{"formula": "Pb2SnGeTe4", "sg": "Cm", "case": "temperature: 300", "xc": "Boltzmann equation in r2SCAN", "Tr(κL)/3 at 300 K from DFT (r2SCAN) and the Boltzmann transport equation [W/m·K]": 0.70, "300 K lattice thermal conductivity (LTC) in the lowest-κ direction from r2SCAN Boltzmann transport calculations [W/m·K]": 0.50, "κL anisotropy (max/min) at 300 K from the r²SCAN phonon BTE": 1.73, "mean fractional phonon linewidth at T = 300 K from r²SCAN Boltzmann transport calculations [%]": 5.26, "fractional contribution of intermode tunnelling to κph at T = 300 K from the phonon Boltzmann equation in r2SCAN [%]": 27.14}
{"formula": "In₇YN₈", "sg": "#156", "case": "temperature: 300, grain: 20", "xc": "Boltzmann equation in r2SCAN+rVV10", "Tr(κL)/3 at 300 K from DFT (r2SCAN) and the Boltzmann transport equation [W/m·K]": 49.33, "300 K lattice thermal conductivity (LTC) in the lowest-κ direction from r2SCAN Boltzmann transport calculations [W/m·K]": 46.54, "κL anisotropy (max/min) at 300 K from the r²SCAN phonon BTE": 1.18, "mean fractional phonon linewidth at T = 300 K from r²SCAN Boltzmann transport calculations [%]": 0.30, "r²SCAN+rVV10 κl,avg at T = 300 K and grain size d = 20 nm [W/m·K]": 8.55}
{"formula": "TiSn2O6", "sg": "P42/mnm", "case": "temperature: 300", "xc": "Boltzmann equation in r2SCAN", "Tr(κL)/3 at 300 K from DFT (r2SCAN) and the Boltzmann transport equation [W/m·K]": 18.78, "lattice thermal conductivity along the least conductive direction at 300 K (r2SCAN) [W/m·K]": 17.6, "κL anisotropy (max/min) at 300 K from the r²SCAN phonon BTE": 1.20, "mean fractional phonon linewidth at T = 300 K from r²SCAN Boltzmann transport calculations [%]": 1.40, "fractional contribution of intermode tunnelling to κph at T = 300 K from the phonon Boltzmann equation in r2SCAN [%]": 3.00}
{"formula": "CrVO4-type VPO₄", "sg": "#63", "case": "temperature: 300", "xc": "Boltzmann equation in r2SCAN", "remark": "without scattering by spins", "Tr(κL)/3 at 300 K from DFT (r2SCAN) and the Boltzmann transport equation [W/m·K]": 21.41, "lattice thermal conductivity along the least conductive direction at 300 K (r2SCAN) [W/m·K]": 18.2, "κL anisotropy (max/min) at 300 K from the r²SCAN phonon BTE": 1.42}
{"formula": "ZnSnTeO6", "sg": "P42nm", "case": "temperature: 300", "xc": "Boltzmann equation in r2SCAN", "Tr(κL)/3 at 300 K from DFT (r2SCAN) and the Boltzmann transport equation [W/m·K]": 14.28, "lattice thermal conductivity along the least conductive direction at 300 K (r2SCAN) [W/m·K]": 14.1, "κL anisotropy (max/min) at 300 K from the r²SCAN phonon BTE": 1.04, "mean fractional phonon linewidth at T = 300 K from r²SCAN Boltzmann transport calculations [%]": 1.26, "fractional contribution of intermode tunnelling to κph at T = 300 K from the phonon Boltzmann equation in r2SCAN [%]": 2.31}
{"formula": "Al8C5S2", "sg": "P-3m1", "case": "temperature: 300", "xc": "Boltzmann equation in r2SCAN+rVV10", "Tr(κL)/3 at 300 K from DFT (r2SCAN) and the Boltzmann transport equation [W/m·K]": 22.17, "300 K lattice thermal conductivity (LTC) in the lowest-κ direction from r2SCAN Boltzmann transport calculations [W/m·K]": 2.65, "κL anisotropy (max/min) at 300 K from the r²SCAN phonon BTE": 12.07, "mean fractional phonon linewidth at T = 300 K from r²SCAN Boltzmann transport calculations [%]": 1.12, "fractional contribution of intermode tunnelling to κph at T = 300 K from the phonon Boltzmann equation in r2SCAN [%]": 1.28}
{"formula": "CsDySb2Te5", "sg": "Pnma", "case": "temperature: 300", "xc": "Boltzmann equation in r2SCAN", "Tr(κL)/3 at 300 K from DFT (r2SCAN) and the Boltzmann transport equation [W/m·K]": 0.42, "300 K lattice thermal conductivity (LTC) in the lowest-κ direction from r2SCAN Boltzmann transport calculations [W/m·K]": 0.24, "κL anisotropy (max/min) at 300 K from the r²SCAN phonon BTE": 3.11, "mean fractional phonon linewidth at T = 300 K from r²SCAN Boltzmann transport calculations [%]": 7.60, "fractional contribution of intermode tunnelling to κph at T = 300 K from the phonon Boltzmann equation in r2SCAN [%]": 47.00}
{"formula": "Zn2AuGaTe4", "sg": "I-42m", "case": "temperature: 300", "xc": "Boltzmann equation in r2SCAN+rVV10", "Tr(κL)/3 at 300 K from DFT (r2SCAN) and the Boltzmann transport equation [W/m·K]": 1.62, "300 K lattice thermal conductivity (LTC) in the lowest-κ direction from r2SCAN Boltzmann transport calculations [W/m·K]": 1.32, "κL anisotropy (max/min) at 300 K from the r²SCAN phonon BTE": 1.35, "mean fractional phonon linewidth at T = 300 K from r²SCAN Boltzmann transport calculations [%]": 3.30, "fractional contribution of intermode tunnelling to κph at T = 300 K from the phonon Boltzmann equation in r2SCAN [%]": 5.57}
{"formula": "BeTe", "sg": "F-43m", "case": "temperature: 300", "xc": "Boltzmann equation in r2SCAN+rVV10", "Tr(κL)/3 at 300 K from DFT (r2SCAN) and the Boltzmann transport equation [W/m·K]": 83.51, "300 K lattice thermal conductivity (LTC) in the lowest-κ direction from r2SCAN Boltzmann transport calculations [W/m·K]": 83.51, "κL anisotropy (max/min) at 300 K from the r²SCAN phonon BTE": 1.00, "mean fractional phonon linewidth at T = 300 K from r²SCAN Boltzmann transport calculations [%]": 0.20, "fractional contribution of intermode tunnelling to κph at T = 300 K from the phonon Boltzmann equation in r2SCAN [%]": 0.26}
{"formula": "AlHgCsSe₃", "sg": "#14", "case": "temperature: 300", "xc": "Boltzmann equation in r2SCAN", "Tr(κL)/3 at 300 K from DFT (r2SCAN) and the Boltzmann transport equation [W/m·K]": 0.20, "300 K lattice thermal conductivity (LTC) in the lowest-κ direction from r2SCAN Boltzmann transport calculations [W/m·K]": 0.14, "κL anisotropy (max/min) at 300 K from the r²SCAN phonon BTE": 2.27, "average frequency-normalised phonon broadening at 300 K at the r2SCAN level [%]": 7.6, "r2SCAN coherence fraction κC/(κP + κC) at 300 K [%]": 52}
{"formula": "zincblende GeC", "sg": "#216", "case": "temperature: 300, grain: 20", "xc": "Boltzmann equation in r2SCAN", "Tr(κL)/3 at 300 K from DFT (r2SCAN) and the Boltzmann transport equation [W/m·K]": 286.72, "300 K lattice thermal conductivity (LTC) in the lowest-κ direction from r2SCAN Boltzmann transport calculations [W/m·K]": 286.72, "κL anisotropy (max/min) at 300 K from the r²SCAN phonon BTE": 1.00, "mean fractional phonon linewidth at T = 300 K from r²SCAN Boltzmann transport calculations [%]": 0.10, "fractional contribution of intermode tunnelling to κph at T = 300 K from the phonon Boltzmann equation in r2SCAN [%]": 1.00, "r2SCAN orientationally averaged lattice thermal conductivity κ_lat for 20 nm grains at 300 K [W/m·K]": 23.7}
{"formula": "BS", "sg": "#194", "case": "temperature: 300", "xc": "Boltzmann equation in r2SCAN+rVV10", "Tr(κL)/3 at 300 K from DFT (r2SCAN) and the Boltzmann transport equation [W/m·K]": 162.15, "mode-averaged phonon linewidth normalized by frequency at 300 K in r2SCAN with van der Waals corrections [%]": 0.3, "fractional contribution of intermode tunnelling to κph at T = 300 K from the phonon Boltzmann equation in r2SCAN [%]": 0.04}
{"formula": "phenakite-type BeP₂N₄", "case": "temperature: 300, grain: 20", "xc": "Boltzmann equation in r2SCAN", "Tr(κL)/3 at 300 K from DFT (r2SCAN) and the Boltzmann transport equation [W/m·K]": 93.01, "300 K lattice thermal conductivity (LTC) in the lowest-κ direction from r2SCAN Boltzmann transport calculations [W/m·K]": 78.21, "κL anisotropy (max/min) at 300 K from the r²SCAN phonon BTE": 1.57, "mean fractional phonon linewidth at T = 300 K from r²SCAN Boltzmann transport calculations [%]": 0.22, "fractional contribution of intermode tunnelling to κph at T = 300 K from the phonon Boltzmann equation in r2SCAN [%]": 0.83, "r2SCAN orientationally averaged lattice thermal conductivity κ_lat for 20 nm grains at 300 K [W/m·K]": 10.7}
{"formula": "ZnTm₂O₂Cl₄", "sg": "#164", "case": "temperature: 300", "xc": "Boltzmann equation in r2SCAN+D4", "Tr(κL)/3 at 300 K from DFT (r2SCAN) and the Boltzmann transport equation [W/m·K]": 5.26, "mode-averaged phonon linewidth normalized by frequency at 300 K in r2SCAN with van der Waals corrections [%]": 6.6, "fractional contribution of intermode tunnelling to κph at T = 300 K from the phonon Boltzmann equation in r2SCAN [%]": 3.00}
{"formula": "ZnBe3Se4", "sg": "Pmn21", "case": "temperature: 300", "xc": "Boltzmann equation in r2SCAN+rVV10", "Tr(κL)/3 at 300 K from DFT (r2SCAN) and the Boltzmann transport equation [W/m·K]": 23.69, "vdW-corrected r2SCAN phonon thermal conductivity κph in the direction of poorest heat conduction at 300 K [W/m·K]": 22, "κL anisotropy (max/min) at 300 K from the r²SCAN phonon BTE": 1.18, "mean fractional phonon linewidth at T = 300 K from r²SCAN Boltzmann transport calculations [%]": 0.47, "fractional contribution of intermode tunnelling to κph at T = 300 K from the phonon Boltzmann equation in r2SCAN [%]": 0.47}
{"formula": "BaZr2CoNiBiSb2", "sg": "P3m1", "case": "temperature: 300", "xc": "Boltzmann equation in r2SCAN", "Tr(κL)/3 at 300 K from DFT (r2SCAN) and the Boltzmann transport equation [W/m·K]": 4.69, "lattice thermal conductivity along the least conductive direction at 300 K (r2SCAN) [W/m·K]": 3.50, "κph anisotropy (most conductive over least conductive direction) at T = 300 K in r2SCAN": 1.5, "average frequency-normalised phonon broadening at 300 K at the r2SCAN level [%]": 0.7, "fractional contribution of intermode tunnelling to κph at T = 300 K from the phonon Boltzmann equation in r2SCAN [%]": 2.00}
{"formula": "Sn₃Ca₂RaTe₃O₁₈", "sg": "#149", "case": "temperature: 300", "xc": "Boltzmann equation in r2SCAN", "Tr(κL)/3 at 300 K from DFT (r2SCAN) and the Boltzmann transport equation [W/m·K]": 5.31, "lattice thermal conductivity along the least conductive direction at 300 K (r2SCAN) [W/m·K]": 2.21, "κph anisotropy (most conductive over least conductive direction) at T = 300 K in r2SCAN": 3.1, "average frequency-normalised phonon broadening at 300 K at the r2SCAN level [%]": 1.0, "fractional contribution of intermode tunnelling to κph at T = 300 K from the phonon Boltzmann equation in r2SCAN [%]": 5.11}
{"formula": "InTe", "sg": "P63/mmc", "case": "temperature: 300", "xc": "Boltzmann equation in r2SCAN+rVV10", "Tr(κL)/3 at 300 K from DFT (r2SCAN) and the Boltzmann transport equation [W/m·K]": 5.58, "300 K lattice thermal conductivity (LTC) in the lowest-κ direction from r2SCAN Boltzmann transport calculations [W/m·K]": 1.34, "κL anisotropy (max/min) at 300 K from the r²SCAN phonon BTE": 5.75, "mean fractional phonon linewidth at T = 300 K from r²SCAN Boltzmann transport calculations [%]": 1.10, "fractional contribution of intermode tunnelling to κph at T = 300 K from the phonon Boltzmann equation in r2SCAN [%]": 0.48, "experimental value": "InTe (I4/mcm): thermal conductivity = 0.5 W/(m K) (300 K, lattice part, approximate)"}
{"formula": "AlSi₂S", "sg": "#164", "case": "temperature: 300", "xc": "Boltzmann equation in r2SCAN+D4", "Tr(κL)/3 at 300 K from DFT (r2SCAN) and the Boltzmann transport equation [W/m·K]": 30.08, "vdW-corrected r2SCAN phonon thermal conductivity κph in the direction of poorest heat conduction at 300 K [W/m·K]": 2.57, "κL anisotropy (max/min) at 300 K from the r²SCAN phonon BTE": 17.06, "mode-averaged phonon linewidth normalized by frequency at 300 K in r2SCAN with van der Waals corrections [%]": 0.5, "fractional contribution of intermode tunnelling to κph at T = 300 K from the phonon Boltzmann equation in r2SCAN [%]": 0.26}
{"formula": "PtZnO₂", "sg": "#131", "case": "temperature: 300", "xc": "Boltzmann equation in r2SCAN", "Tr(κL)/3 at 300 K from DFT (r2SCAN) and the Boltzmann transport equation [W/m·K]": 31.18, "300 K lattice thermal conductivity (LTC) in the lowest-κ direction from r2SCAN Boltzmann transport calculations [W/m·K]": 14.50, "κL anisotropy (max/min) at 300 K from the r²SCAN phonon BTE": 2.73, "mean fractional phonon linewidth at T = 300 K from r²SCAN Boltzmann transport calculations [%]": 0.53, "fractional contribution of intermode tunnelling to κph at T = 300 K from the phonon Boltzmann equation in r2SCAN [%]": 0.69}
{"formula": "Mn₄NiMgSr₂O₁₂", "sg": "#12", "case": "temperature: 300", "xc": "Boltzmann equation in r2SCAN", "remark": "without scattering by spins", "Tr(κL)/3 at 300 K from DFT (r2SCAN) and the Boltzmann transport equation [W/m·K]": 13.24, "lattice thermal conductivity along the least conductive direction at 300 K (r2SCAN) [W/m·K]": 5.62, "κph anisotropy (most conductive over least conductive direction) at T = 300 K in r2SCAN": 3.1}
{"formula": "ZnInNS", "sg": "Pmn21", "case": "temperature: 300, grain: 20", "xc": "Boltzmann equation in r2SCAN+rVV10", "Tr(κL)/3 at 300 K from DFT (r2SCAN) and the Boltzmann transport equation [W/m·K]": 27.61, "300 K lattice thermal conductivity (LTC) in the lowest-κ direction from r2SCAN Boltzmann transport calculations [W/m·K]": 23.48, "κL anisotropy (max/min) at 300 K from the r²SCAN phonon BTE": 1.38, "mean fractional phonon linewidth at T = 300 K from r²SCAN Boltzmann transport calculations [%]": 0.72, "fractional contribution of intermode tunnelling to κph at T = 300 K from the phonon Boltzmann equation in r2SCAN [%]": 0.23, "r²SCAN+rVV10 κl,avg at T = 300 K and grain size d = 20 nm [W/m·K]": 4.72}
{"formula": "Hg2CdZnTe4", "sg": "I-42m", "case": "temperature: 300", "xc": "Boltzmann equation in r2SCAN+rVV10", "Tr(κL)/3 at 300 K from DFT (r2SCAN) and the Boltzmann transport equation [W/m·K]": 0.89, "300 K lattice thermal conductivity (LTC) in the lowest-κ direction from r2SCAN Boltzmann transport calculations [W/m·K]": 0.72, "κL anisotropy (max/min) at 300 K from the r²SCAN phonon BTE": 1.35, "mean fractional phonon linewidth at T = 300 K from r²SCAN Boltzmann transport calculations [%]": 5.29, "fractional contribution of intermode tunnelling to κph at T = 300 K from the phonon Boltzmann equation in r2SCAN [%]": 11.00}
{"formula": "thortveitite-type Y₂Si₂O₇", "case": "temperature: 300", "xc": "Boltzmann equation in r2SCAN", "Tr(κL)/3 at 300 K from DFT (r2SCAN) and the Boltzmann transport equation [W/m·K]": 8.83, "300 K lattice thermal conductivity (LTC) in the lowest-κ direction from r2SCAN Boltzmann transport calculations [W/m·K]": 6.38, "κL anisotropy (max/min) at 300 K from the r²SCAN phonon BTE": 1.77, "mean fractional phonon linewidth at T = 300 K from r²SCAN Boltzmann transport calculations [%]": 1.67, "fractional contribution of intermode tunnelling to κph at T = 300 K from the phonon Boltzmann equation in r2SCAN [%]": 3.18, "experimental value": "thermal conductivity = 5.4 W/(m K) (295 K)"}